Computed values

BaB6 (Pm-3m) / r2SCAN / mean atomic volume: 11.1 A^3/atom; vs experimental value: volume 11.11 Å³/atom (diffraction)
CuKO2 (Cmcm) / r²SCAN+U / mean atomic volume: 19.6 A^3/atom; vs experimental value: volume 17.39 Å³/atom (diffraction)
InNb4Zr2 (I4/mmm) / r²SCAN+rVV10 / mean atomic volume: 19.7 A^3/atom
SnCoW (F-43m) / r2SCAN / mean atomic volume: 16.8 A^3/atom
PbAgLiTe2 (P3m1) / r2SCAN / mean atomic volume: 28.5 A^3/atom
AlGaSi2As2 (P63mc) / r²SCAN+rVV10 / mean atomic volume: 21.8 A^3/atom
SrGa2As2O (Pmn21) / r²SCANh / mean atomic volume: 21.6 A^3/atom
AlNb2Ta (P42/mmc) / r2SCAN / mean atomic volume: 17.4 A^3/atom
RuThAsO (P4/nmm) / r2SCAN / mean atomic volume: 16.9 A^3/atom
Ga8Ge2O15 (C2/m) / r2SCAN / mean atomic volume: 10.8 A^3/atom
InThBaP3 (Cmcm) / r2SCAN / mean atomic volume: 28.4 A^3/atom
Li2ThWN4 (Pc) / r2SCAN / mean atomic volume: 14.3 A^3/atom
SnTh3O8 (P2/c) / r2SCAN / mean atomic volume: 14.2 A^3/atom
ReRuB (Cmmm) / r2SCAN / mean atomic volume: 12.3 A^3/atom
PtS (P42/mmc) / r2SCAN / mean atomic volume: 18.7 A^3/atom; vs experimental value: volume 18.36 Å³/atom (diffraction)
WTa (P4/nmm) / r2SCAN / mean atomic volume: 16.8 A^3/atom